Within HSE06, monoclinic Rb$_{3}$Ca$_{2}$SbO$_{6}$ (C2/m) is found to have a calculated least direct gap of 4.49 eV and a calculated band gap with spin-orbit coupling of 4.31 eV.
rhombohedral Gd$_{2}$O$_{3}$ (R$\bar{3}$m) was studied in HSE06, where its calculated least direct gap equals 5.11 eV. As measured, Gd2O3 (C2/m) has an optical gap of 5.1 eV (roughly, at an unstated temperature, by electron energy-loss spectroscopy, on a thinned polycrystal).